Computed values

When orthorhombic AgVOSe (Pmm2) is calculated with LDA, the net spin moment is 0.42 μB/atom. We ran PBE on orthorhombic intermetallic Ag3CuIn8 (C222) (-3% biaxial strain in the (001) plane) (remark: doubtful) and found that its DOS within ~0.4 eV of E_F is 0.341 states/eV per atom and its E(ε) − E(0) is 18.35 meV per atom. We ran PET-OMat-S (machine-learned potential) on orthorhombic NaLiAu2Ge2 (sodium lithium gold germanide) (Imm2) (+1.6% biaxial strain in the (100) plane) and found that its V/N is 19.9 Å^3/atom. We ran HSE06 on monoclinic H4MnO2BrCl (Cm) (+1.5% uniaxial strain along [010], other dimensions held) and found that its largest single-site spin moment (m_max) is 4.601 μB. We ran LDA on rutile TaO2 (P42/mnm) and found that its DOS within ~0.2 eV of E_F is 0.394 states/eV per atom. We ran PBEsol on K3B2Nb3O12 (P31m) and found that its cell length a is 8.805 Å, its cell length c is 3.923 Å, its volumetric mass density is 3.844 g cm⁻³, its mean nearest-neighbour (NN) spacing is 1.814 Å, its minimum distance from K to its nearest neighbors is 2.761 Å and its d_max from K to its first coordination shell is 3.355 Å. As measured, it has a = 8.753, c = 3.966 Å (diffraction). We ran MACE-MPA-0 (machine-learned potential) on orthorhombic intermetallic SrHfMn2Ga10 (Pmmm) (-1.2% biaxial strain in the (001) plane) and found that its E(ε) − E(0) is 2.612 meV per atom and its average in-plane stress (tensile positive) is -1.975 GPa. We ran optB86b-vdW on alpha-Fe and found that its V/N is 11.0 Å^3/atom. When it is measured, the volume is 11.78 Å³/atom (diffraction).